| formula | symmetry | case | theory | remark | result | observed |
|---|---|---|---|---|---|---|
| Au2Al | P-62m | - | rev-vdW-DF2 | - | heat of formation -0.28 eV atom⁻¹ | Au2Al (phase not stated): formation enthalpy -25 kcal/mol (298 K) |
| MnOsSi4 | P4/mmm | - | hybrid DFT (HSE06) | - | volume per atom 13.5 A^3/atom | - |
| Cu2NiPbO4 | P2/m | on the lattice of Cu2NiSnO4 | DFT (r2SCAN) | - | average distance from each atom to its closest neighbor 1.864 Å; average nearest-neighbor distance at the 6-coordinate Pb site 2.161 Å | - |
| η-AuSn4 | Ccce | +1.6% uniaxial strain along [001] | DFT (r2SCAN) | without LO-TO splitting | highest-frequency Γ mode without LO–TO splitting 133 cm^-1 | - |
| YScSe2 | P4/mmm | - | DFT (LDA) | - | electronic density of states near the Fermi level (within about 0.2 eV) 0.539 states/eV per atom; average Fermi velocity 6.932 10⁵ m/s | - |
| Sr2Zn2GeSn | P-6m2 | on the lattice of Ba2Zn2GeSn | hybrid DFT (HSE06) | - | computed band gap 0.00 eV | - |
| Ba2Te2SeS3 | Fmm2 | - | DFT (r2SCAN) | - | heat of formation -1.22 eV atom⁻¹ | - |
| CsRb2InI6 | R3 | on the lattice of CsRb2YI6 | evGW@r2SCAN | - | computed minimum direct band gap 4.720 eV | - |
| Ti3S2Se4 | P3m1 | - | DFT (LDA) | - | electronic density of states near the Fermi level (within about 0.2 eV) 0.292 states/eV per atom | - |
| Ga2AlIn4P7 | Imm2 | - | DFT (r2SCAN) | - | heat of formation -0.46 eV atom⁻¹ | - |
| SrAg2Ga | R-3m | -0.8% uniaxial strain along [1-100] | BLYP | - | electronic density of states near the Fermi level (within about 0.2 eV) 0.518 states/eV per atom; average Fermi velocity 6.515 10⁵ m/s | - |
| HIrS2 | P3m1 | - | DFT (PBEsol) | - | volume per atom 15.0 A^3/atom | - |
| MgLiVO4 | Cmcm | - | M08-HX | - | computed minimum direct band gap 8.899 eV | band gap 3.43 eV (powder, UV-Vis diffuse reflectance) |
| In4GaAsSb4 | R3m | - | DFT (PBEsol) | - | electronic density of states near the Fermi level (within about 0.2 eV) 0.051 states/eV per atom; modulus of rigidity (Hill average) 22.28 GPa; Young's modulus (Voigt–Reuss–Hill average) 57.57 GPa; C11 78.71 GPa; C12 31.54 GPa; C13 26.81 GPa | - |
| BaS2 | I4/mcm | +1.5% biaxial strain in the (001) plane | DFT (PBEsol) | - | strain energy 3.225 meV atom⁻¹; mean in-plane normal stress in the tension-positive convention 1.334 GPa | - |
| W4SiC2P | P-6m2 | on the lattice of Nb4SiC2P | hybrid DFT (HSE06) | - | electronic density of states near the Fermi level (within about 0.2 eV) 0.439 states/eV per atom | - |
| ScZrPd6 | P4/mmm | - | DFT (PBEsol) | - | volume per atom 15.5 A^3/atom | - |
| BaZrO3 | I4/mcm | - | DFT (r2SCAN) | - | computed band gap 3.75 eV | BaZrO3 (Pm-3m): band gap 4.97 eV (powder, 295 K, diffuse reflectance) |
| Au3InSb2 | I4/mmm | - | SevenNet-l3i5 (machine-learned potential) | - | bulk modulus B0 71 GPa | - |
| SrCaPb2TeS3 | Pm | - | hybrid DFT (HSE06) | - | volume per atom 28.7 A^3/atom | - |
| In3GaP3Bi | Cm | - | r2SCAN+D3(BJ)-ATM+SOC | - | heat of formation -0.21 eV atom⁻¹ | - |
| Ti2Se3 | R-3c | +1% biaxial strain in the (0001) plane, other dimensions held | LAK | - | computed band gap 0.00 eV | - |
| SrCuBi | P63/mmc | - | DFT (r2SCAN) | - | heat of formation -0.64 eV atom⁻¹ | - |
| TlTeO3F | P21/m | - | DFT (r2SCAN) | doubtful: two programs disagree under PBEsol | average bond length from Te to its 3 closest atoms 1.879 Å | - |
| In4Se5S | Cm | +2.4% uniaxial strain along [010] | PET-OMat-S+D3(BJ) (machine-learned potential) | - | strain energy 3.478 meV atom⁻¹; uniaxial stress σ (positive in tension) 1.850 GPa | - |
| CaIr2SiSn | I4mm | - | LAK | - | heat of formation -0.70 eV atom⁻¹ | - |
| LuOF | R-3m | - | hybrid DFT (HSE06) | - | volume per atom 12.5 A^3/atom | - |
| Pt3Se4Te2 | C2/m | - | rVV10 | - | electronic density of states near the Fermi level (within about 0.4 eV) 0.346 states/eV per atom; modulus of rigidity (Hill average) 28.57 GPa; Young's modulus (Voigt–Reuss–Hill average) 72.86 GPa; ν (Hill average) 0.275; longitudinal sound velocity vl (polycrystalline) 3.186 km/s; transverse sound velocity vt of the polycrystalline aggregate 1.775 km/s | - |
| delafossite AgInO2 | R-3m | -2% uniaxial strain along [11-20] | DFT (PBEsol) | - | strain energy 2.470 meV atom⁻¹; uniaxial stress σ (positive in tension) -2.728 GPa | - |
| PtRh2Ga | Cmmm | - | DFT (r2SCAN) | without LO-TO splitting | highest-frequency Γ mode without LO–TO splitting 245 cm^-1 | - |
| MgYPt2Al2 | P-3m1 | - | MACE-MPA-0 (machine-learned potential) | - | frequency of the lowest Γ-point optical mode (negative values denote imaginary frequencies) 64.21 cm^-1 | - |
| Sc3GaC | P63/mmc | - | hybrid DFT (HSE06) | - | computed band gap 0.00 eV | - |